Computed values

## Cs$_{2}$CdPb (Cmcm)
PBEsol+D3 results
remark: doubtful: it includes the strain energy of another functional's geometry
energy of formation: -0.17 eV/atom

## TiWPt$_{2}$Al$_{4}$ (Pmm2)
hybrid DFT (HSE06) results
remark: doubtful: it includes the strain energy of another functional's geometry
energy of formation: -0.55 eV/atom

## NaLuRhSb (P$\bar{4}$2m)
PET-MAD-S 1.6 (machine-learned potential) results
energy of formation: -0.53 eV/atom

## BaMg$_{2}$P$_{2}$ (I4/mmm)
hybrid DFT (HSE06) results
energy of formation: -1.03 eV/atom

## LaHfPO$_{6}$ (P312)
DFT (r2SCAN) results
energy of formation: -3.18 eV/atom

## Pb$_{6}$SSe$_{2}$Te$_{3}$ (C2/m)
DFT-LDA results
remark: doubtful: it includes the strain energy of another functional's geometry
energy of formation: -0.42 eV/atom

## ZrRuFeSn (P$\bar{4}$3m)
MS0 results
remark: doubtful: it includes the strain energy of another functional's geometry
energy of formation: -0.53 eV/atom

## Tl$_{4}$WO$_{5}$ (I4)
DFT (r2SCAN) results
energy of formation: -1.43 eV/atom

## K$_{2}$LiTiCl$_{6}$ (P$\bar{3}$m1)
DFT (r2SCAN) results
energy of formation: -2.11 eV/atom

## MnFePtNi (Imm2)
optB88-vdW results
remark: doubtful: it includes the strain energy of another functional's geometry
energy of formation: -0.11 eV/atom

## PtS (Fm$\bar{3}$m)
DFT (r2SCAN) results
energy of formation: -0.05 eV/atom
experiment: PtS (cooperite, P42/mmc): formation enthalpy = -81.6 kJ/mol, or -0.423 eV/atom

## VSiO$_{2}$ (R$\bar{3}$m)
r²SCAN+rVV10 results
remark: doubtful: it includes the strain energy of another functional's geometry
energy of formation: -1.91 eV/atom

## Ca$_{2}$Ir$_{4}$ZnGa$_{3}$ (P$\bar{4}$m2)
BLYP results
remark: doubtful: it includes the strain energy of another functional's geometry
energy of formation: -0.59 eV/atom

## HfPd$_{3}$ (Pm$\bar{3}$m)
DFT (PBEsol) results
energy of formation: -0.90 eV/atom
experiment: HfPd3 (P63/mmc): formation enthalpy = -354 kJ/mol (powder, direct synthesis calorimetry)

## AgAuAl$_{2}$O$_{4}$ (C2)
r²SCAN+rVV10 results
remark: doubtful: it includes the strain energy of another functional's geometry
energy of formation: -1.88 eV/atom

## MnFeCoNi$_{5}$ (Amm2)
DFT (r2SCAN) results
energy of formation: -0.15 eV/atom

## MgZnC (P$\bar{4}$3m)
PET-OMat-S (machine-learned potential) results
energy of formation: 0.41 eV/atom

## ScHf$_{3}$C$_{2}$S$_{2}$ (P3m1)
mBEEF results
energy of formation: -1.43 eV/atom

## Au2MnGeSe4 (I-42m)
DFT-LDA results
remark: doubtful: it includes the strain energy of another functional's geometry
energy of formation: 0.04 eV/atom

## LiSc$_{4}$Ru$_{2}$ (R$\bar{3}$m)
DFT (r2SCAN) results
energy of formation: -0.36 eV/atom

## MgMnBr6 (P312)
AM05 results
energy of formation: -1.03 eV/atom

## Pb$_{2}$CuO$_{2}$Cl$_{2}$ (I4/mmm)
rev-vdW-DF2 results
energy of formation: -1.15 eV/atom

## Pt$_{3}$BiSb$_{2}$ (Cmcm)
hybrid DFT (HSE06) results
energy of formation: -0.49 eV/atom

## Ca$_{2}$N$_{2}$Br (C2/c)
mBEEF results
remark: doubtful: it includes the strain energy of another functional's geometry
energy of formation: -1.20 eV/atom

## Sr$_{2}$In$_{6}$Cd (P$\bar{3}$m1)
AM05 results
remark: doubtful: it includes the strain energy of another functional's geometry
energy of formation: -0.36 eV/atom

## VBBiO (P4/nmm)
MS2 results
remark: doubtful: it includes the strain energy of another functional's geometry
energy of formation: -0.27 eV/atom

## Ca$_{2}$AgBiTe$_{4}$ (P2/m)
PET-MAD-S 1.6 (machine-learned potential) results
energy of formation: -0.97 eV/atom

## Bi$_{2}$Te$_{3}$ (Fmm2)
rev-vdW-DF2 results
energy of formation: -0.21 eV/atom
experiment: Bi2Te3 (R-3m): formation enthalpy = -77.4 kJ/mol (298 K)

## CdPbCu4O6 (Pmm2, orthorhombic)
DFT-LDA results
remark: doubtful: it includes the strain energy of another functional's geometry
energy of formation: -0.90 eV/atom

## CoFe7B4 (Amm2)
DFT (PBEsol) results
energy of formation: -0.37 eV/atom

## Ag$_{2}$SiTe$_{3}$ (Imm2)
DFT (r2SCAN) results
energy of formation: -0.08 eV/atom

## ordered In$_{0.5}$Ga$_{1.5}$Al$_{2}$NAs$_{3}$ (Cm)
DFT (PBEsol) results
energy of formation: -0.21 eV/atom